Formula, Space group, Case, Method, Remark, Result, experiment
Au4V, "C2/m, no. 12", -, PBEsol+SOC, -, density of states within about 0.4 eV of the Fermi energy 0.778 states/eV per atom; largest single-site spin moment (m_max) 2.007 Bohr magnetons; largest magnitude of the atomic orbital moment μL 0.076 Bohr magnetons, "Au4V (I4/m): ordered moment 1 μB (for V, pulsed-field magnetization)"
O6V2Zr, "Cm, no. 8", up-up-down spin configuration, r2SCAN-L, -, density of states within about 0.4 eV of the Fermi energy 0.431 states/eV per atom; spin polarization P close to the Fermi level 35.08 %; largest single-site spin moment (m_max) 1.098 Bohr magnetons; ΔE vs. the state converged from a ferromagnetic initial guess 60.40 meV per V atom, -
Sc8Pt4Cu2ZnCd, P2/m, "-2.4% biaxial strain in the (001) plane, other dimensions held", HISS, -, density of states within about 0.4 eV of the Fermi energy 0.410 states/eV per atom, -
AgHfPt6, "Amm2, no. 38", -, r²SCAN, -, density of states within about 0.4 eV of the Fermi energy 0.753 states/eV per atom; energy relative to the ordered P4/mmm structure 10.22 meV/atom, -
Ba2SrNb3O9, Cmmm, -, SCAN, -, density of states within about 0.4 eV of the Fermi energy 0.241 states/eV per atom, -
Al6As2N3Sb, "Cm, no. 8", -, PBEsol, doubtful, density of states within about 0.4 eV of the Fermi energy 0.133 states/eV per atom, -
B6Ir21Sn2, "Fm-3m, no. 225", pressurized to 10 GPa, r²SCAN, -, density of states within about 0.4 eV of the Fermi energy 0.605 states/eV per atom, -
O8Ta2TiW, "Cm, no. 8", -, r²SCAN, -, density of states within about 0.4 eV of the Fermi energy 0.192 states/eV per atom, -
S5Se2Sn4Te, "P3m1, no. 156", -0.75% strain applied along the [11-20] axis, HSE06+D3(BJ), -, density of states within about 0.4 eV of the Fermi energy 0.096 states/eV per atom, -
BaSr3Cd4Bi4S2, Amm2, at 1.5 GPa, AM05, doubtful, density of states within about 0.4 eV of the Fermi energy 0.335 states/eV per atom, -
N8Ti3Y5, "R-3m, no. 166", -0.8% strain applied along the [1-100] axis, AM05, -, density of states within about 0.4 eV of the Fermi energy 0.279 states/eV per atom, -
Ni6Ti7, "R-3m, no. 166", "+1.5% (0001) biaxial strain, out-of-plane dimension fixed", HISS, -, density of states within about 0.4 eV of the Fermi energy 0.848 states/eV per atom, -
Pd2AsTe3, P-3m1, -, LDA, -, density of states within about 0.4 eV of the Fermi energy 0.450 states/eV per atom, -
AsBa2BiCu2, "P-6m2, no. 187", "P-6m2 ordering, 0% unlike pairs", r²SCAN, -, density of states within about 0.4 eV of the Fermi energy 0.221 states/eV per atom, -
Al3Cu2HfNiSc2, "Imm2, no. 44", -, PBEsol, -, density of states within about 0.4 eV of the Fermi energy 0.537 states/eV per atom; energy relative to the ordered Amm2 structure -1.454 meV/atom, -
IrSiTi, "Pnma, no. 62", -1% strain applied along the [001] axis, r²SCAN, -, density of states within about 0.4 eV of the Fermi energy 0.603 states/eV per atom; E(ε) − E(0) 1.436 meV/atom; uniaxial stress σ (positive in tension) -3.135 GPa, -
AsBiGa2Sn4, "Aem2, no. 39", +3.6% equibiaxial strain in (001), HSE06, -, density of states within about 0.4 eV of the Fermi energy 0.100 states/eV per atom; E(ε) − E(0) 16.55 meV/atom; average in-plane stress (tensile positive) 2.219 GPa, -
Mn2AlSi, I4/mmm, spins alternating (110) planes, PBEsol, -, density of states within about 0.4 eV of the Fermi energy 0.936 states/eV per atom; largest single-site spin moment (m_max) 1.348 Bohr magnetons; energy difference ΔE with respect to the ferromagnetically initialised state 6.98 meV per Mn atom, -
molybdenum trisulfide, "P-421m, no. 113", -, WC, -, density of states within about 0.4 eV of the Fermi energy 0.610 states/eV per atom, -
LaO4Y2, "Cmcm, no. 63", -0.75% equibiaxial strain in (001), HISS, "doubtful: the average over energy may be far from the value at the Fermi level itself, and can even change the other way", density of states within about 0.4 eV of the Fermi energy 0.119 states/eV per atom, -
Co13Ti3, "P-6m2, no. 187", -, PBEsol, -, density of states within about 0.4 eV of the Fermi energy 1.147 states/eV per atom; spin polarization P close to the Fermi level -38.66 %; largest single-site spin moment (m_max) 1.574 Bohr magnetons, -
Cm3CdO4, "R-3m, no. 166", -, r²SCAN, doubtful, density of states within about 0.4 eV of the Fermi energy 0.366 states/eV per atom, -
Ca3Cu7MgZn, "R-3m, no. 166", "R-3m ordering, 100% unlike pairs", vdW-DF3-opt1, -, density of states within about 0.4 eV of the Fermi energy 0.481 states/eV per atom, -
La6As3PSe2, C2/m, -, BEEF-vdW, -, density of states within about 0.4 eV of the Fermi energy 0.392 states/eV per atom, -
SSe3TiW, "C2/m, no. 12", pressurized to 2 GPa, GFN1-xTB (tight binding), -, density of states within about 0.4 eV of the Fermi energy 0.771 states/eV per atom, -
AgAl8Ni6Rh, "Cmmm, no. 65", -, optB88-vdW, -, density of states within about 0.4 eV of the Fermi energy 0.395 states/eV per atom, -
Cu3NiRu2W2, "Cmmm, no. 65", -, r2SCAN+rVV10, -, density of states within about 0.4 eV of the Fermi energy 0.703 states/eV per atom, -
Cd4SeSn2Te5, "P3m1, no. 156", cell parameters taken from Pb4Sn2SeTe5, r²SCAN, -, density of states within about 0.4 eV of the Fermi energy 0.129 states/eV per atom, -
Co6Si6Zr, "P6/mmm, no. 191", -, PBEsol+SOC, -, density of states within about 0.4 eV of the Fermi energy 0.645 states/eV per atom, -
CaCdCu4O6, "Pmm2, no. 25", -, PBEsol+U, -, density of states within about 0.4 eV of the Fermi energy 0.286 states/eV per atom, -
CoPt4, "I4/mmm, no. 139", ↑↓↑↓ spin stacking of (001) planes, r²SCAN, -, density of states within about 0.4 eV of the Fermi energy 1.122 states/eV per atom; largest single-site spin moment (m_max) 2.190 Bohr magnetons, -
Co2TaTi, "Pmmm, no. 47", Pmmm ordered phase, r²SCAN, -, density of states within about 0.4 eV of the Fermi energy 0.585 states/eV per atom; spin polarization P close to the Fermi level 62.71 %; largest single-site spin moment (m_max) 1.633 Bohr magnetons, -